Simulation summary

rhombohedral Ce₂Rh₃Ga [#166] by r2SCAN -> bulk elastic modulus 134 GPa
tetragonal CaRh₂Si₂ [#139] by r2SCAN -> magnetic moment per atom 0.00 μB/atom
tetragonal magnesium nickel hydride [#121] by r²SCAN+rVV10 -> magnetic moment per atom 0.00 μB/atom
orthorhombic cadmium aluminum selenide [#25] by HSE06 -> computed band gap 1.83 eV; vs measured: CdAl2Se4 (I-4): band gap 2.95 eV (single crystal, 295 K, transmittance and reflectance)
monoclinic KLi(OH)₂·H₂O [#9] by r²SCAN+rVV10 -> magnetic moment per atom 0.00 μB/atom
orthorhombic NaAg₃O₂ [#72] by PBE -> magnetic moment per atom 0.00 μB/atom
cubic Co₇Zn [#225] by r2SCAN -> maximum local magnetic moment 2.00 μB, μ_0M_s 1.63 T, absolute value of the spin polarization at EF 75 %, energy of the lowest non-ferromagnetic order relative to the ferromagnetic state 116 meV per magnetic atom
orthorhombic vanadium(III) fluoride [#62] by r²SCAN+U -> density 3.49 g/cm^3, energy relative to competing phases -126 meV atom⁻¹; vs measured: VF3 (R-3c): density 3.363 g/cm³ (292 K)
TlTaF6 [Fm-3m] by HSE06 -> computed direct band gap 6.69 eV, density 3.81 g/cm^3, energy relative to competing phases -72 meV atom⁻¹
rhombohedral HgCdS₂ [#160] by r²SCAN+rVV10 -> mean atomic volume 25.3 Å³ per atom
α-palladium chloride by HSE06+D3 -> enthalpy of formation -0.65 eV atom⁻¹; vs measured: formation enthalpy -163 kJ/mol (orthorhombic)
cubic Cs₂HgCdF₆ [#225] by PBE0 -> computed direct band gap 4.45 eV, density 6.09 g/cm^3
Ca4HgO5 [C2] by HSE06 -> computed direct band gap 3.24 eV
hexagonal Sc₂Mo₃Si [#194] by PBE -> computed band gap 0.00 eV
orthorhombic RuAl₂ [#70] by PBE -> modulus of elasticity in shear 104 GPa, modulus of elasticity in tension 258 GPa
trigonal GaGeAsSe [#164] by r²SCAN+rVV10 -> density 5.03 g/cm^3, energy of cohesion 3.56 eV atom⁻¹
Rb2PdS2 [Immm] by HSE06 -> computed band gap 2.27 eV
cubic Li₂MnIn [#225] by r2SCAN -> density 4.58 g/cm^3, energy relative to competing phases 115 meV atom⁻¹, energy of cohesion 2.35 eV atom⁻¹, Fermi-level density of states 0.21 per eV per atom
monoclinic Mn₃Fe₈AlS₁₆ [#6] by r2SCAN -> density 3.83 g/cm^3, energy relative to competing phases 23 meV atom⁻¹, energy of cohesion 4.21 eV atom⁻¹, Fermi-level density of states 0.39 per eV per atom
tetragonal Tl₂AgTaTe₄ [#121] by r²SCAN+rVV10 -> enthalpy of formation -0.30 eV atom⁻¹
LaSCl [Pnma] by PBE -> mean atomic volume 24.2 Å³ per atom; vs measured: LaSCl (Pbcm): volume 28.01 Å³/atom (diffraction)
rhombohedral Lu₂TeI₂ [#166] by r²SCAN+rVV10 -> magnetic moment per atom 0.00 μB/atom
orthorhombic BiMgO₂Cl [#38] by r²SCAN+rVV10 -> enthalpy of formation -2.02 eV atom⁻¹
Li4MnCrO6 [C2] by r²SCAN+U -> density 3.85 g/cm^3, energy relative to competing phases 14 meV atom⁻¹